Computed values

* tetragonal Pd3FeZn2 in P4/mmm, on the lattice of Pd3FeCu2: HSEsol (remark: doubtful: the run may have ended in a false, metastable or unconverged electronic or spin state) electronic density of states near the Fermi level (within about 0.2 eV) 0.378 states/eV per atom, spin polarization ratio near the Fermi energy -35.56 %
* monoclinic Cs2ScAlTe4 in C2, +2% biaxial strain in the (001) plane: HSE06 calculated Eg (direct) 2.926 eV
* trigonal K3Ta2AsO9 in P-3m1: PBEsol (remark: doubtful) orientationally averaged effective hole mass (harmonic average) 1.361 m₀
* monoclinic PtMnTe4 in P2/m: r2SCAN+rVV10 (remark: not the ground state) crystallographic density Dx 8.156 g/cc, mean NN distance 2.705 Å, lattice parameter a 5.564 Å, lattice parameter b 4.010 Å, lattice parameter c 6.940 Å, conventional-cell β 90.13 degrees
* tetragonal CuCd2GaSe4 in I-4, -2.4% biaxial strain in the (110) plane: HSE06 (remark: without LO-TO splitting) highest phonon wavenumber at q = 0 (without LO–TO splitting) 253 1/cm
* TiPtGe in P-62m: r²SCAN crystallographic density Dx 11.15 g/cc, mean NN distance 2.551 Å, lattice parameter a 6.556 Å, lattice parameter c 3.787 Å, mean bond length between the Pt site and its 4 nearest neighbours 2.505 Å
* hexagonal ZrO in P-62m, +0.8% uniaxial strain along [1-100]: r²SCAN lattice parameter a 5.314 Å, lattice parameter c 3.186 Å, crystallographic density Dx 6.889 g/cc, mean NN distance 2.185 Å, shortest O–X distance (X in the first shell) 2.144 Å, first-shell O bond distance (max.) 2.268 Å
* tetragonal InSbTe2 in P4/mmm: PBEsol+D3(BJ) calculated band gap Eg 0.00 eV
* monoclinic ordered AgAlS0.5Se1.5 in C2: PBEsol volume per atom 23.1 A^3/atom
* monoclinic Cs2SrSn2SeS3 in Cm: LDA (remark: doubtful: it includes the strain energy of another functional's geometry) energy of mixing ΔE_mix (reference states: Cs2SrSn2Se4 and Cs2SrSn2S4, both in space group C2/m) 1.538 meV per atom
* monoclinic ZrScRh10 in C2/m: HSE06 electronic density of states near the Fermi level (within about 0.4 eV) 0.760 states/eV per atom, energy of mixing ΔE_mix (reference states: ZrRh5 and ScRh5, both in space group Cmmm) 1.595 meV per atom
* tetragonal BaSrBiF in P4/nmm: r²SCAN calculated band gap Eg 1.10 eV
* FeNbF6 in Fm-3m, -0.5% biaxial strain in the (001) plane: PET-OMat-S (machine-learned potential) energy relative to the unstrained structure 0.494 meV per atom, half-trace of the in-plane stress tensor (compression negative) -0.941 GPa
* Ag4IClBr2 in I-4: HSE06 volume per atom 31.4 A^3/atom
* trigonal ordered Hf1.5Zr0.5SnC in P3m1: MACE-MPA-0 (machine-learned potential) lowest Γ-point phonon frequency excluding acoustic modes (imaginary reported as negative) 57.94 1/cm
* tetradymite-type Bi2Te2Se, +3% uniaxial strain along [1-100], other dimensions held: LDA energy relative to the unstrained structure 7.095 meV per atom, uniaxial stress (tension positive) 2.361 GPa
* tetragonal Cu2IrAg in P4/mmm: MS-B86bl electronic density of states near the Fermi level (within about 0.2 eV) 0.566 states/eV per atom
* monoclinic Sr2CdI6 in C2/m: r2SCAN+rVV10 (remark: without LO-TO splitting) highest phonon wavenumber at q = 0 (without LO–TO splitting) 153 1/cm
* TiZn3 in P4/mmm: r²SCAN volume per atom 14.5 A^3/atom [expt.: TiZn3 (Pm-3m): volume = 15.20 Å³/atom (diffraction)]
* tetragonal PdCu4 in I4/m, +2.25% uniaxial strain along [001]: r²SCAN (remark: without LO-TO splitting) highest phonon wavenumber at q = 0 (without LO–TO splitting) 226 1/cm
* tetragonal SrAgPdSi2 in I-4m2: LDA calculated band gap Eg 0.00 eV
* WNbGe2Si2 in Cm: r²SCAN ΔEf -0.21 eV/atom
* tetragonal Al2Se2Te in I41md: HSE06 calculated Eg (direct) 3.479 eV, orientationally averaged effective hole mass (harmonic average) 1.527 m₀
* Cs4H4S2TeSe in Cm: r2SCAN+D3(BJ) electron effective mass 0.47 m₀